Simulation summary

formula	space group	measured	theory	formation energy per atom [eV/atom]
VICl	P213, No. 198	-	r2SCAN+U+rVV10	-1.02
rhombohedral Sb2Te3	R-3m, No. 166	formation enthalpy = -56.5 kJ/mol, or -0.117 eV/atom (rhombohedral, 298 K)	r2SCAN+D4	-0.13
Os3Ge7	Im-3m, No. 229	-	DFT (PBE)	-0.03
CrAs2O7	P21, No. 4	-	r2SCAN meta-GGA	-1.48
NbRh	Pmma	-	r2SCAN meta-GGA	-0.45
Os4Ta2EuSi2	I4/mmm, No. 139	-	r2SCAN meta-GGA	-0.48
Li2AuF5	P-1	-	r2SCAN meta-GGA	-2.15
IrBS3	C2/c, No. 15	-	r2SCAN meta-GGA	-0.38
LuBiTa2O8	P2	-	r2SCAN meta-GGA	-2.95
Tl2Cd3C4N8	P-3m1, No. 164	-	r2SCAN+rVV10	0.00
Co6H	P-31m, No. 162	-	r2SCAN meta-GGA	0.04
Zr5GaSb2	I4/mcm	-	DFT (PBE)	-0.71
GeV2O6	Pnnm, No. 58	-	r2SCAN meta-GGA	-2.35
FeNiP2S2	P21, No. 4	-	DFT (PBE)	-0.49
TaScO4	Pc, No. 7	-	r2SCAN meta-GGA	-3.45
Nd2Si2O7	C2/m, No. 12	-	r2SCAN meta-GGA	-3.41
InCdKP2	I-4m2, No. 119	-	r2SCAN meta-GGA	-0.35
Be2LiH5	P2, No. 3	-	DFT (PBE)	-0.14
Ge3As2	C2/m, No. 12	-	r2SCAN meta-GGA	-0.03
Ta4C3O2	R-3m, No. 166	-	r2SCAN+rVV10	-1.31
TiNiO3	P1, No. 1	TiNiO3 (R-3): formation enthalpy = -1202 kJ/mol (298 K, Kubaschewski's thermochemical tables)	r2SCAN+U	-2.43
FeCo	P63/mmc	-	DFT (PBE)	0.09
Mn2TeO6	P42/mnm, No. 136	-	r2SCAN+rVV10	-1.72
TaMgLaBaO6	I-4, No. 82	-	r2SCAN meta-GGA	-3.37